formula	symmetry	case	observed	functional	remark	result
strontium tin titanium oxide (Sr<sub>2</sub>SnTiO<sub>6</sub>)	Fm-3m	-	-	rigid-ion Morse (force field)	-	energy relative to the P4/mmm structure -8.39 meV/atom
indium gallium aluminum oxide (In<sub>2</sub>GaAlO<sub>6</sub>)	P-6m2	uniaxial [0001] strain of -0.8%	-	HSE06@PBE	-	theoretical smallest direct gap 3.491 eV
scandium niobate	Cmmm	-	-	DFT-PBE	-	bulk modulus 183 GPa
bismuth tribromide	-	free-standing 2D crystal	-	SCAN	-	electron affinity 4.40 eV
tungsten tin selenide (WSnSe<sub>4</sub>)	Pmn2<sub>1</sub>	-	-	r2SCAN+rVV10	-	density of states within about 0.4 eV of the Fermi level 0.363 states/eV per atom
Ca<sub>3</sub>BN<sub>3</sub>	P4/mmm	-	-	DFT (LDA)	-	theoretical smallest direct gap 0.520 eV
Pd4Au3Ag	C2/m	-1.5% biaxial strain in the (100) plane	-	DFT-PBE	-	lattice constant a 12.65 Å; lattice constant b 2.811 Å; lattice constant c 9.301 Å; density 14.27 g/cm³; mean distance to the nearest neighbour 2.810 Å; shortest distance from Pd to its first shell of neighbours 2.809 Å
aluminum	I4<sub>1</sub>/amd	-	Al (Fm-3m): volume = 16.41 Å³/atom (diffraction)	SevenNet-l3i5 (machine-learned potential)	-	volume 19.3 Å³ per atom
trigonal AuGaAlP₃	P3m1, No. 156	-	-	PET-OMat-S (machine-learned potential)	-	energy of formation -0.24 eV per atom
Mo-Ru compound MoRu<sub>11</sub>	R32	uniaxial [1-100] strain of -1%	-	PET-OMAD-S (machine-learned potential)	-	energy relative to the unstrained cell 1.956 meV/atom; uniaxial stress, positive in tension -4.732 GPa
Ta2Nb4C3	C2/m	C2/m order with 39% unlike pairs	-	WC	doubtful: it includes the strain energy of another functional's geometry	energy relative to the C2/m order with 50% unlike pairs 0.114 meV/atom
anatase (titania)	-	uniaxial [110] strain of +1%	unstrained TiO2 (I41/amd): volume = 11.17 Å³/atom (diffraction)	GFN1-xTB (tight binding)	-	volume 10.2 Å³ per atom
Hf3Ti6Cr4Ni	P63/mmc	-	-	DFT-PBE	-	volume 16.2 Å³ per atom
praseodymium nickel silicide (PrNi<sub>2</sub>Si<sub>3</sub>)	P6/mmm	-	-	DFT-PBEsol	-	density of states within about 0.2 eV of the Fermi level 1.494 states/eV per atom; spin polarisation near the Fermi level 66.57 %; largest spin moment on one atom 1.821 μB
lithium indium selenide	Pna2<sub>1</sub>	(010) in-plane biaxial strain of -2%	-	WC	-	hole mass (harmonic mean over directions) 0.470 m_e; energy relative to the unstrained cell 3.136 meV/atom; mean in-plane stress, positive in tension -0.920 GPa
lead ruthenium oxide (PbRuO<sub>3</sub>)	R3m	fixed PbZrO<sub>3</sub> cell	-	DFT-PBE	-	mean distance to the nearest neighbour 2.064 Å; mean distance from the Ru site to its 6 nearest neighbours 2.126 Å